First-principles data

According to PBE+rVV10L, TiPdSi2(010) surface in Pmn21 (5.7 Å film) (remark: doubtful: it includes the strain energy of another functional's geometry) has a surface formation energy of 1.02 J/m².

At the PBE level, Ga7AsP3Sb3 in R3 shows an elastic stiffness c44 of 34.46 GPa, a Γ-point frequency of the computational cell's topmost phonon branch of 335.9 1/cm, an excess enthalpy over a mechanical mixture of R3 Ga7As4Sb3 and R3 Ga7P4Sb3 of 1.511 meV/atom, a Poisson's ratio ν_H in the Hill approximation of 0.230, an empirical Vickers hardness estimate of 5.820 GPa and an aggregate compressional wave velocity V_P of 4.742 km/s.

At the PBEsol level, Sr2PbTiO6 in I4/m shows a unit-cell parameter a of 5.650 Å, a c of 8.223 Å, a volumetric mass density of 6.658 g cm⁻³, a mean distance to the closest neighbouring atom of 2.094 Å and a mean interatomic distance between strontium and its 8 nearest neighbouring atoms of 2.696 Å.

According to MACE-MPA-0 (machine-learned potential), Ba3SrZr2Sn2O12 in I4mm has a ΔH_f of -2.85 eV per atom.

According to PBEsol+D3(BJ), Ce substituting for La in LaAlO3 in Imma (25% Ce) has a calculated widest gap in the density of states around E_F of 3.453 eV. In the lab, undoped LaAlO3 (amorphous) shows a band gap of 5.6 eV.

At the vdW-DF-cx level, the (10-10) surface of TiC in P63/mmc (6.2 Å film) shows a density of states within about 0.2 eV of the Fermi energy of 0.160 states/eV per atom.

According to PBEsol, TaAs(100) surface in I41md (3.5 Å film) (remark: doubtful: the gap is so narrow that the bands may be crossed or inverted) has a calculated min. direct gap of 0.146 eV.

According to PBE, Fe4SnSi3 in R3 has a magnetization M of 0.51 μB/atom.

According to PBEsol, ordered Sn0.5Ge0.5O2 in P21/m has a mean interatomic distance between germanium and its 4 nearest neighbouring atoms of 1.911 Å.

At the LDA level, TiAl in P-6m2 shows a calculated band-gap energy of 0.00 eV. In the lab, TiAl (P4/mmm) shows a band gap of 0 eV (metallic, no gap).

According to PBE, Ca2SnO4(010) surface in Pbam (4.8 Å film) (remark: doubtful: it includes the strain energy of another functional's geometry) has a surface formation energy of 1.29 J/m².

At the PBE level, V substituting for Ti in ZrTiO4 in Pmn21 (1 in 4) shows a M_tot per cell of 1 Bohr magnetons and a maximum atom-resolved spin moment of 0.691 Bohr magnetons.

At the vdW-DF level, rocksalt SrTe in Fm-3m (remark: doubtful: it includes the strain energy of another functional's geometry) shows a ΔH_f of -1.94 eV per atom.

At the revPBE level, t-ZrO2(100) surface (5.4 Å film) shows a calculated min. direct gap of 2.669 eV. Measurements on ZrO2 (tetragonal, P42/nmc) find a smallest direct gap of 5.87 eV (film, nanostructure, 5 nm layers in Al2O3 nanolaminate, Al2O3 absorption subtracted, optical transmission and reflection).

According to PBEsol, rocksalt SrO(110) surface (5.4 Å film) has an electron affinity (EA) of 1.80 eV. When SrO (Fm-3m) is measured, the electron affinity is 1 eV.

According to PBE, neutral oxygen in an interstitial position (O_i) in C15 CaRh2 (24-atom cell) has a density of states within about 0.4 eV of the Fermi energy of 0.874 states/eV per atom.

According to PBEsol, In2GaAl2Sb5 in Imm2 has a calculated widest gap in the density of states around E_F of 0.354 eV and a calculated E_LUMO − E_HOMO of 0.354 eV.

At the HSE06@PBE level, a freestanding sheet of SnHgSe2 in Cm (4 layers) shows a calculated band-gap energy of 1.05 eV.

At the MACE-MPA-0 (machine-learned potential) level, a neutral tin vacancy defect (v_Sn) (next to 3 Ge and 1 Si) in ordered Sn0.3Ge0.3Si0.4 in Cm (30-atom cell, from the pure elements) shows a defect formation energy of 1.30 eV.

According to HSE06, CdZn5S3Se3 in P3m1 has a calculated widest gap in the density of states around E_F of 1.865 eV and a calculated E_LUMO − E_HOMO of 1.865 eV.

According to PBE, L10 NiFe in P4/mmm has a calculated band-gap energy of 0.00 eV.

At the PBE level, a freestanding sheet of rhombohedral Bi2Se3 (1 layer) shows an electron affinity (EA) of 4.99 eV.

According to PBEsol, ZrTi3S6O2 in Amm2 has a cell volume per atom of 17.2 A^3/atom.

According to r²SCAN, LiGe2N3(110) surface in Cmc21 (4.8 Å film) has a mean distance to the closest neighbouring atom of 1.818 Å, a film thickness measured between the outermost atomic centers of 3.591 Å and a minimum nearest-neighbour distance of 1.757 Å.

At the PBEsol level, PtPb4 in Ccce shows a density of states within about 0.2 eV of the Fermi energy of 0.402 states/eV per atom, a polycrystalline shear modulus in the Voigt-Reuss-Hill approximation of 14.09 GPa and a polycrystalline Young's modulus (Hill) of 38.87 GPa.

At the PET-OMat-S (machine-learned potential) level, Cu3Zn2 in Immm shows a bulk modulus of 118 GPa.

At the PBE level, a freestanding sheet of MnPS3 in C2/m (2 layers) (remark: not the ground state) shows a maximum atom-resolved spin moment of 4.190 Bohr magnetons.

According to SevenNet-l3i5 (machine-learned potential), MnFe2 in P-3m1 has a lowest ω_opt(Γ) (< 0 if imaginary) of 114.4 1/cm.

According to PBEsol, a neutral Cu interstitial in Ca3PI3 in I4132 (28-atom cell, from the pure elements) has a defect formation energy of 1.87 eV.

At the LDA level, a (110) film of CoTi (about 8 Å thick, with Mn for the outermost Ti) shows a magnetization M of 1.07 μB/atom.

According to PBEsol, Te substituting for Br in a sheet of Ge2PBr (1 in 8) has a WF of 5.35 eV.

According to PBE, antimony-site germanium (Ge_Sb) (site 3 of 5) in ordered Ga0.8Al0.2Sb in Cm (1 in 15) (remark: doubtful: it includes the strain energy of another functional's geometry) has an energy of substitution of 0.49 eV.